DFT results

MACE-MPA-0 (machine-learned potential) predicts that Mg3 Pd2 Pt1 (P4/mmm, tetragonal) (remark: doubtful: it relaxed to a cell whose proportions differ from the given one's by over 8%) has a single-crystal elastic constant C44 of 61.92 GPa, a Poisson's ratio (Voigt–Reuss–Hill average) of 0.359, a vL (polycrystal) of 4.029 km s⁻¹, a speed of sound (shear waves, polycrystal) of 1.891 km s⁻¹ and a Debye characteristic temperature from elastic data of 251.6 K.
r2SCAN+SOC gives Br6 Ca1 In2 Pb1 (R3, rhombohedral) ([0001] axis strained uniaxially by +3%) a strain energy of 0.963 meV/atom and a uniaxial stress σ (positive in tension) of 0.284 GPa.
HSE06+D3(BJ) gives HfZrTiTeSe5 (P1) a calculated direct gap Eg,dir of 1.010 eV.
HSE06 predicts that As1 Ca1 Mo1 O6 (P312, trigonal) has a softest optical mode frequency at q = 0 (negative if unstable) of 135.8 cm-1.
r2SCAN gives Ni2 Rh1 Sc1 (P4/mmm, tetragonal) a calculated band gap of 0.00 eV.
LDA predicts that In5 Mg3 Ni4 (P-43m, cubic) (in the Pt4Mg3In5 lattice) has a DOS within ~0.4 eV of EF of 0.564 states/eV per atom.
HSE06 gives Al1 Au6 Ta1 (P4/mmm, tetragonal) an E_form of -0.02 eV per atom.
In the lab, unstrained Ag1 Al1 Se2 (I-42d) shows a volume of 23.83 Å³/atom (diffraction). PET-OMat-S (machine-learned potential) gives Ag1 Al1 Se2 (P3m1, trigonal) (under biaxial strain of -0.5% in the (0001) plane) a mean atomic volume of 21.8 Å³ per atom.
r2SCAN predicts that ordered ZnSe0.5Te0.5 (P3m1, trigonal) has an E_form of -0.67 eV per atom.
HISS+SOC gives Al1 Ir2 Zn1 (P4/mmm, tetragonal) (remark: doubtful) an average band velocity magnitude at EF of 11.04 10⁵ m/s.
r2SCAN predicts that F6 Ga2 Mo1 Na1 (Fm-3m, cubic) has a softest optical mode frequency at q = 0 (negative if unstable) of -97.59 cm-1.
In the lab, Ni1 S1 (R3m) shows a volume of 14.02 Å³/atom (diffraction). MS-PBEl gives Ni1 S1 (Fm-3m, cubic) a mean atomic volume of 13.1 Å³ per atom.
HSE06 gives Hf1 Pt7 (Fm-3m, cubic) (remark: without LO-TO splitting) an ω_max(Γ) of 191 cm-1.
SevenNet-0 (machine-learned potential) predicts that Cu1 Ge1 P1 Te1 (R3m, rhombohedral) has an E_form of -0.06 eV per atom.
HISS predicts that Mo2 W1 (P-1, triclinic) (under biaxial strain of +3% in the (010) plane) has a mean atomic volume of 16.0 Å³ per atom.
PBEsol gives I5 Rb2 S1 Ta1 (I4mm, tetragonal) (remark: doubtful) a direction-averaged optical dielectric constant of 5.183 and a direction-averaged n(0) of 2.276.
Experimentally, unstrained Mg2GeO4 (Fd-3m) has a volume of 10.01 Å³/atom (diffraction). PET-OMAD-S (machine-learned potential) gives γ-Mg2GeO4 ([001] axis strained uniaxially by +1.2%) a mean atomic volume of 10.2 Å³ per atom.
LC-ωPBE predicts that Cd5 Mg1 S4 Se2 (Pmm2, orthorhombic) has a calculated band gap of 7.05 eV.
r2SCAN+SOC gives VGeAs (I4mm) a DOS within ~0.2 eV of EF of 0.503 states/eV per atom and an average band velocity magnitude at EF of 3.274 10⁵ m/s.
MACE-MPA-0 (machine-learned potential) gives Sr2AgMg (P4/mmm) (remark: without LO-TO splitting) an ω_max(Γ) of 145 cm-1.
vdW-DF3-opt1 gives LiTlO (R-3m) a B0 of 36 GPa.
WC predicts that Cu1 Pd1 Sr2 (R3m, rhombohedral) has a DOS within ~0.2 eV of EF of 0.576 states/eV per atom and an average band velocity magnitude at EF of 5.218 10⁵ m/s.
PET-OMat-S (machine-learned potential) gives hexagonal Fe3Sn a softest optical mode frequency at q = 0 (negative if unstable) of 111.7 cm-1.
LDA predicts that ordered SrSe0.5Te0.5 (P4/mmm, tetragonal) (remark: doubtful: it includes the strain energy of another functional's geometry) has a relative energy E_rel (reference: R-3m structure) of 26.77 meV/atom.